Calculated properties

Compound  Space group  Functional  Remark  Result  measured
MnBe2P2  P-3m1  r²SCANh  -  magnetic moment 0.0 μB per atom  -
AlN  Cmc2_1  r2SCAN  -  volume 11 Å³ per atom  AlN (P63mc): volume = 10.43 Å³/atom (diffraction)
(0001) Hf5N6 surface  P-3m1  PET-MAD, on structures that it relaxed and DFT didn't  on (0001), with the saddle 0.21 eV below the gas  barrier to splitting gaseous H2O by a learned potential, which relaxed the structures 0.00 eV  -
(10-14) CaPb3Ru4O14 surface  R-3m  r2SCAN  -  surface energy 1.1 J/m²  -